DFT results

| Formula | Space group | System | Functional | Remark | Result | measured |
|---|---|---|---|---|---|---|
| GaIn2N3 | Cmcm | - | r2SCAN+rVV10 | - | CBM effective mass 0.08 m_e | - |
| Ta3CN2 | C2/m | under uniaxial strain of -1% in the [100] direction | r²SCAN | - | volume 10.8 Å3/atom | - |
| ScAsSe2Te2 | P-6m2 | - | GGA-PBE | doubtful | density of electronic states g(E) within roughly 0.2 eV on either side of the Fermi level 0.683 states/eV per atom | - |
| BaMn6CoO12 | R-3 | - | PBE+U | - | calculated band gap on the k-point mesh, which may exceed the true gap (0 if below 0.1 eV) 0.00 eV | - |
| CoNiSi4 | R-3m | - | r²SCAN | - | density of electronic states g(E) within roughly 0.4 eV on either side of the Fermi level 0.187 states/eV per atom | - |
| Ta2Sn | P63/mmc | - | SCAN | - | formation energy from the elements 0.15 eV/atom | - |
| Na6CdBr8 | Fm-3m | using the Na6CdCl8 cell parameters | HSE | - | calculated lowest direct bandgap 4.623 eV | - |
| t-HfO2 | - | -1.5% (001) biaxial strain, out-of-plane dimension fixed | HSE06@PBE | - | calculated bandgap energy 6.41 eV | unstrained HfO2 (phase not stated): band gap = 5.6 eV |
| Cu2GeTe3 | Imm2 | - | GGA-PBEsol | - | calculated bandgap energy 0.00 eV | - |
| pyrochlore Tb2Mn2O7 | - | - | PBE+U | - | volume 11.6 Å3/atom | - |
| In2GaAlS6 | R3 | - | GGA-PBEsol | - | crystallographic density Dx 4.404 g/cm3; mean NN distance 2.418 angstrom; a 6.328 angstrom; cell length c 16.92 angstrom; avg. NN distance at the S site (4 neighbors) 2.534 angstrom | - |
| alpha-Co | P63/mmc | - | MACE-MPA-0 (machine-learned potential) | - | volume 10.9 Å3/atom | volume = 11.08 Å³/atom (diffraction) |
| TlFeW2O8 | P2/c | - | r²SCAN | - | largest atomic spin magnetic moment 4.130 μB | - |
| LiBr | P63/mmc | - | GGA-PBE | - | minimum optical phonon frequency ω_min at the Γ point (imaginary modes negative) 69.71 cm⁻¹; average high-frequency dielectric constant 3.438; directionally averaged long-wavelength refractive index 1.854; birefringence n∥ − n⊥ relative to the optic axis -0.008 | LiBr (Fm-3m): electronic permittivity = 3.2 (from n squared); LiBr (cubic, Fm-3m): refractive index = 1.784 (at 589 nm) |
| AlB3N4 | P3m1 | +2% (11-20) biaxial strain, out-of-plane dimension fixed | GFN1-xTB (tight binding) | - | hole effective mass (harmonic mean over directions) 2.302 m_e; energy relative to the unstrained structure 11.94 meV per atom; mean in-plane stress σ∥ (positive = tensile) 12.56 GPa | - |
| ordered CdAl1.5Ga0.5S4 | C2 | +3% (010) biaxial strain | PET-OMAD-S (machine-learned potential) | - | energy relative to the unstrained structure 5.324 meV per atom; mean in-plane stress σ∥ (positive = tensile) 1.211 GPa | - |